First-principles data

Task: estimate the r²SCAN+rVV10 result for Zn3Sn3P4 (I-4m2).
Answer: V/N 23.3 Å3/atom

Q: What does r2SCAN meta-GGA give for the (211) surface of O2 Ru1 (Pa-3)?
A: The surface formation energy is 1.74 J/m^2.

Task: estimate the r²SCAN+U result for IrVO3 (P-31m).
Answer: maximum local magnetic moment 0.83 Bohr magnetons and absolute DOS spin polarization at E_F 70 %

Task: estimate the r2SCAN meta-GGA result for Bi2RuO6 (C2/c).
Answer: net magnetic moment μ 0.00 μB/atom

Task: estimate the r²SCAN+rVV10 result for Se2 Ti1 (Fd-3m).
Answer: formation energy from the elements -1.28 eV atom⁻¹

Task: estimate the HSE06 hybrid DFT result for La1 O6 Ta1 Tc1 (C2/m).
Answer: calculated band gap 2.88 eV

Task: estimate the r2SCAN meta-GGA result for Cd4 Cs1 Fe5 S12 (P1).
Answer: formation energy from the elements -0.69 eV atom⁻¹

Q: What does r2SCAN meta-GGA give for A15 Nb (nonmagnetic calculation)?
A: The V/N is 18.5 Å3/atom.
In the lab, Nb (Im-3m) shows a volume of 18.56 Å³/atom (diffraction).